Calculated properties

At the HSE level, MoV2S4Se2 in P-6m2 (remark: doubtful: it includes the strain energy of another functional's geometry) shows a formation energy of -0.92 eV/atom.
At the AM05 level, BiScS2 in C2/c (remark: doubtful: it includes the strain energy of another functional's geometry) shows a formation energy of -1.19 eV/atom.
At the r2SCAN-L level, FeBa2F6 in I4/mmm (ferromagnetically ordered) (remark: doubtful: it includes the strain energy of another functional's geometry) shows a formation energy of -3.41 eV/atom.
According to r2SCAN+D3(BJ), Re3NbSe6Te2 in P3m1 has a density of 8.621 g/cm³, a mean distance to the nearest neighbour of 2.561 Å, a lattice constant a of 3.470 Å, a lattice constant c of 25.50 Å and a mean distance from the Re site to its 6 nearest neighbours of 2.568 Å.
According to MVS, C10H2Cl2O2S2 in P2_1/c (6 GPa) has a calculated band gap of 0.44 eV.
At the GGA-PBEsol level, In4AuNi in P4/mmm shows a density of states within about 0.2 eV of the Fermi level of 0.359 states/eV per atom.
At the GGA-PBEsol level, MoAg7 in I4/mmm (remark: not the ground state) shows a formation energy of 0.38 eV/atom.
According to GGA-PBEsol, Al2Ba3Ge2 in Immm has a volume of 30.7 Å³/atom.
According to DFT-LDA, Co3Pt2Ni in P3m1 (remark: doubtful: it includes the strain energy of another functional's geometry) has a formation energy of 0.09 eV/atom.
At the HSE06+D3(BJ) level, C4H12F2CuN20 in P4nc shows a calculated band gap of 4.08 eV.
At the r2SCAN+rVV10 level, ScNi2 in Fd-3m (at 5 GPa) shows a density of states within about 0.2 eV of the Fermi level of 0.639 states/eV per atom.
At the GGA-PBEsol level, MgMnRu4Ga2 in Immm shows a formation energy of -0.15 eV/atom.
At the optB88-vdW level, RuCr2 in Fd-3m (1.5 GPa) shows a density of states within about 0.2 eV of the Fermi level of 0.758 states/eV per atom.
At the SOGGA level, Cd5BeSe4Te2 in P3m1 (remark: doubtful: the gap is so narrow that the bands may be crossed or inverted) shows a calculated band gap of 0.07 eV.
At the GW (G₀W₀@PBE) level, CdCsCO3F in P-6m2 shows a calculated smallest direct gap of 3.319 eV.
According to HSE, CdTl2CaF6 in P4/mmm (3 GPa) has a calculated band gap of 5.46 eV.
At the r2SCAN+D3(BJ) level, MoW2ZrSe3S5 in Pm (uniaxially strained by -0.5% along [100]) shows a lattice constant a of 5.725 Å, a lattice constant b of 3.298 Å, a lattice constant c of 12.62 Å, a density of 6.634 g/cm³, a mean distance to the nearest neighbour of 2.454 Å and a shortest distance from Zr to its first shell of neighbours of 2.480 Å.
At the HSE06+D3 level, carbon dioxide (CO2) in R-3c (4 GPa) shows a volume of 11.8 Å³/atom. Experimentally, CO2 (Pa-3) at ambient pressure has a volume of 14.82 Å³/atom (150 K, diffraction).
At the HSE level, beta′-RuTa shows a calculated band gap of 0.00 eV.
According to r²SCAN, Be2Zn5S5Se2 in R3m has a formation energy of -0.94 eV/atom.
At the PET-MAD-S 1.6 (machine-learned potential) level, Hg2Cd2MgTe5 in I-4m2 shows a volume of 35.0 Å³/atom.
At the SG4 level, Pb2SnSi13 in P-42m shows a lowest optical phonon at the zone centre (negative if imaginary) of 50.00 cm⁻¹.
According to AM05, indium monobromide (InBr) in Cmcm (under biaxial strain of -1.5% in the (010) plane) has a volume of 31.1 Å³/atom. In the lab, unstrained InBr (Cmcm) shows a volume of 32.67 Å³/atom (diffraction).
According to GGA-PBEsol, cupric molybdate-III (under biaxial strain of +1% in the (001) plane) has a net magnetic moment of 0.00 μB/atom.